| Compound | Symmetry | Case | Functional | Remark | Result | expt. |
|---|---|---|---|---|---|---|
| Zr2Hf3N4 | C2/m | +1.2% biaxial strain in the (001) plane | r2SCAN | - | mean atomic volume 13.2 Å3/atom | - |
| SnAg2MgTe3Se | Cm | Cm order with 50% unlike pairs | r2SCAN | - | lattice constant a 8.875 Å; b 8.971 Å; lattice parameter c 7.783 Å; mass per unit volume 5.333 g/cm3; average nearest-neighbor distance ⟨dNN⟩ 2.680 Å | - |
| Ni5Au | P4/mmm | - | PET-OMat-S (machine-learned potential) | - | incompressibility 187 GPa | - |
| RhMn4La2B4 | Fmmm | - | r2SCAN | - | heat of formation -0.34 eV per atom | - |
| TiW2Al6 | C222 | at 12 GPa | SCAN | - | density of states N(E) averaged over approximately EF ± 0.2 eV 0.753 states/eV per atom | - |
| Pb2O3 | P21/c | - | PBEsol | - | mean atomic volume 15.4 Å3/atom | volume 15.28 Å³/atom (diffraction) |
| Cr2NiSn3 | Cmmm | - | PBEsol+DMFT | - | largest screened d-shell local moment in the paramagnetic phase 3.160 μB; largest instantaneous d-shell magnetic moment 3.491 μB | - |
| CB4Cl6O | R3m | at 1 GPa | G0W0+BSE | - | lowest direct exciton binding energy 2.206 eV; lowest bright exciton energy 5.004 eV; refractive index at 589 nm including excitonic effects 1.760 | - |
| Sn2BO3Br | P321 | - | RPA@r2SCAN | - | heat of formation -1.72 eV per atom | - |
| Mg2BiSbO6 | R-3 | - | MS2 | - | median optical transition energy 6.732 eV | - |
| Cd2Ca6N | Fm-3m | -1% biaxial strain in the (111) plane | r2SCAN+SOC | - | calculated band gap 0.00 eV | - |
| YRhH6 | R-3m | -3% uniaxial strain along [0001] | PBEsol+DMFT | - | largest screened d-shell local moment in the paramagnetic phase 0.000 μB; largest instantaneous d-shell magnetic moment 1.123 μB | - |
| Bi3MnFeSb3O14 | R-3m | - | MS-PBEl | not the ground state | density of states N(E) averaged over approximately EF ± 0.4 eV 0.192 states/eV per atom; spin polarization near EF -96.15 %; largest atomic spin magnetic moment 4.484 μB | - |
| PtCo2Nb | Fm-3m | - | PET-OMat-S (machine-learned potential) | - | elastic stiffness c11 179.1 GPa; elastic stiffness c12 243.0 GPa; elastic stiffness c44 92.96 GPa | - |
| C24H15F6O8PTe8 | P-1 | - | r2SCAN+D3(BJ) | doubtful: the cell is unstable against strain in DFT | VRH shear modulus G 5.84 GPa; Young's modulus E in the Hill approximation 15.59 GPa; Poisson's ratio from the Hill-averaged bulk and shear moduli 0.335 | - |
| Ag4Au3Mg2 | C2/m | at 20 GPa | r2SCAN | - | maximum first-shell Au–neighbour separation r_max 2.853 Å; volumetric strain -12.33 % | - |